DFT results

Y2ZrScP2 (space group Immm) (+0.8% biaxial strain in the (001) plane) was studied in HSE, where its V/N equals 21.0 Å³ per atom.
CuIr3 (space group Cmmm) (+1.2% uniaxial strain along [100]) was studied in GGA-PBEsol, where its V/N equals 13.6 Å³ per atom.
Within MACE-MPA-0 (machine-learned potential), ordered In<sub>0.5</sub>Al<sub>0.5</sub>As<sub>0.5</sub>Sb<sub>0.5</sub> (space group Pmm2) (-1.2% [010] uniaxial strain) is found to have a V/N of 29.0 Å³ per atom.
Zn<sub>2</sub>RhY<sub>3</sub> (space group P4/mmm) was studied in r²SCAN, where its V/N equals 21.7 Å³ per atom.
Ca2Bi3 (space group C2/m) was studied in BEEF-vdW, where its V/N equals 34.0 Å³ per atom.
Within Hartree-Fock, ordered Ga<sub>0.75</sub>Al<sub>0.25</sub>As<sub>0.5</sub>Sb<sub>0.5</sub> (space group R3m) (-1% [1-100] uniaxial strain) is found to have a V/N of 26.8 Å³ per atom.
Within r²SCAN+rVV10, beta-KrF<sub>2</sub> (space group P4<sub>2</sub>/mnm) is found to have a V/N of 19.2 Å³ per atom.
Within HISS, ordered BaScAs<sub>0.25</sub>P<sub>0.75</sub> (space group I4mm) is found to have a V/N of 32.4 Å³ per atom.
D022 Al<sub>3</sub>Nb (-1.5% [100] uniaxial strain) was studied in r²SCAN, where its V/N equals 15.6 Å³ per atom.
Within LDA, InHBrI (space group R3m) is found to have a V/N of 22.0 Å³ per atom.
Within r²SCAN, MnV<sub>3</sub>Ta<sub>2</sub> (space group R-3m) is found to have a V/N of 14.4 Å³ per atom.
PbZrO<sub>4</sub> (space group I4<sub>1</sub>/a) was studied in PET-OMat-S (machine-learned potential), where its V/N equals 12.5 Å³ per atom.
B<sub>3</sub>N<sub>2</sub>As (space group P3m1) was studied in r²SCAN, where its V/N equals 8.3 Å³ per atom.
In6P3AsSb2 (space group P3m1) was studied in LDA, where its V/N equals 28.2 Å³ per atom.
Within PET-OMat-S (machine-learned potential), Ba2Ca2AgAu3Bi4 (space group Cm) is found to have a V/N of 30.3 Å³ per atom.
Within TM, ordered YSc<sub>0.5</sub>In<sub>0.5</sub>N<sub>2</sub> (space group Cmmm) (+2.4% equibiaxial strain in (001)) is found to have a V/N of 13.9 Å³ per atom.
In experiments on unstrained GaAs (F-43m), the volume is 22.59 Å³/atom (diffraction). wurtzite GaAs (space group P6<sub>3</sub>mc) (-3% equibiaxial strain in (11-20)) was studied in r²SCAN+D3(BJ)-ATM, where its V/N equals 21.6 Å³ per atom.
B<sub>4</sub>PAs<sub>2</sub>Sb (space group Pmm2) was studied in GGA-PBEsol, where its V/N equals 14.0 Å³ per atom.
Ni<sub>2</sub>RuGe<sub>3</sub> (space group P4/mmm) was studied in HSE, where its V/N equals 12.8 Å³ per atom.
Within GGA-PBEsol, InK<sub>2</sub>CsCl<sub>6</sub> (space group R3) (-1% equibiaxial strain in (0001)) is found to have a V/N of 33.6 Å³ per atom.
Within HISS, In<sub>2</sub>Ni<sub>3</sub>Ge (space group P6/mmm) is found to have a V/N of 15.7 Å³ per atom.
Within r²SCAN, MnAl (space group P4/mmm) (remark: doubtful) is found to have a V/N of 13.9 Å³ per atom.
Within GGA-PBEsol, SnGaCa<sub>2</sub> (space group Amm2) is found to have a V/N of 27.5 Å³ per atom.
Within MACE-MPA-0 (machine-learned potential), Ga<sub>2</sub>MgGeO<sub>6</sub> (space group R3) is found to have a V/N of 10.0 Å³ per atom.
In experiments on In2Ba2O5 (Ima2), the volume is 16.97 Å³/atom (diffraction). In<sub>2</sub>Ba<sub>2</sub>O<sub>5</sub> (space group Ima2) was studied in PET-MAD-S 1.6 (machine-learned potential), where its V/N equals 17.0 Å³ per atom.
Al<sub>2</sub>NiPt (space group Fm-3m) was studied in GAM, where its V/N equals 13.5 Å³ per atom.
CsBrF2 (space group P63/mmc) was studied in BEEF-vdW, where its V/N equals 33.9 Å³ per atom.
Cu<sub>3</sub>Ag<sub>2</sub>Ta (space group P4mm) (pressurized to 8 GPa) was studied in HSEsol+SOC, where its V/N equals 13.6 Å³ per atom.
In experiments on unstrained CdS (F-43m), the volume is 24.81 Å³/atom (diffraction). Within PET-MAD-S 1.6 (machine-learned potential), zinc-blende CdS (space group F-43m) (+2% biaxial strain in the (111) plane) is found to have a V/N of 25.9 Å³ per atom.
Sc2AlGaW2O12 (space group P-3) was studied in N12, where its V/N equals 10.4 Å³ per atom.
ordered K<sub>0.5</sub>Na<sub>0.5</sub>CaClBr<sub>2</sub> (space group Amm2) was studied in GGA-PBEsol, where its V/N equals 28.5 Å³ per atom.
ordered In<sub>0.8</sub>Ga<sub>0.2</sub>As<sub>0.2</sub>Sb<sub>0.8</sub> (space group Imm2) was studied in PET-OMat-S (machine-learned potential), where its V/N equals 33.8 Å³ per atom.